Simulation summary

- BeO$_{9}$P$_{2}$W in P2/c, temperature: 300: Boltzmann equation in r2SCAN directionally averaged lattice thermal conductivity κ$_{L}$ at room temperature from the r2SCAN phonon BTE 11.29 W/(m·K), κ$_{lat}$ along the lowest-conductivity axis (T = 300 K, r²SCAN) 9.46 W/(m·K), κ$_{L}$,max/κ$_{L}$,min (r2SCAN, 300 K) 1.4, r2SCAN average phonon linewidth-to-frequency ratio at room temperature 0.8 %, fraction of the phonon thermal conductivity carried by interband tunneling at room temperature (r2SCAN BTE) 2.42 %
- copper iron selenide in P$\bar{4}$m2, temperature: 300: Boltzmann equation in r2SCAN (remark: without scattering by spins) directionally averaged lattice thermal conductivity κ$_{L}$ at room temperature from the r2SCAN phonon BTE 8.33 W/(m·K), smallest principal value of the lattice thermal conductivity tensor at room temperature from the Boltzmann transport equation with r²SCAN 7.52 W/(m·K), ratio of κ$_{L}$ in the most conductive direction to that in the least conductive at room temperature (Boltzmann transport, r²SCAN) 1.16
- gallium(II) sulfide in P2/m, temperature: 300: Boltzmann equation in r2SCAN directionally averaged lattice thermal conductivity κ$_{L}$ at room temperature from the r2SCAN phonon BTE 10.18 W/(m·K), κ$_{lat}$ along the lowest-conductivity axis (T = 300 K, r²SCAN) 4.99 W/(m·K), κ$_{L}$,max/κ$_{L}$,min (r2SCAN, 300 K) 3.4, r2SCAN average phonon linewidth-to-frequency ratio at room temperature 0.9 %, fraction of the phonon thermal conductivity carried by interband tunneling at room temperature (r2SCAN BTE) 1.34 % [experiment: GaS (P63/mmc): thermal conductivity 10 W/(m K) (single crystal, in the basal plane, 295 K, steady-state heat flow)]
- thortveitite (Sc2Si2O7) in C2/m, temperature: 300: Boltzmann equation in r2SCAN directionally averaged lattice thermal conductivity κ$_{L}$ at room temperature from the r2SCAN phonon BTE 10.17 W/(m·K), smallest principal value of the lattice thermal conductivity tensor at room temperature from the Boltzmann transport equation with r²SCAN 9.27 W/(m·K), ratio of κ$_{L}$ in the most conductive direction to that in the least conductive at room temperature (Boltzmann transport, r²SCAN) 1.17, average phonon linewidth-to-frequency ratio at room temperature from the Boltzmann transport equation with r2SCAN 1.74 %, fraction of the phonon thermal conductivity carried by interband tunneling at room temperature (r2SCAN BTE) 4.09 % [experiment: thermal conductivity 9.3 W/(m K) (polycrystal, 295 K, steady-state thermoreflectance)]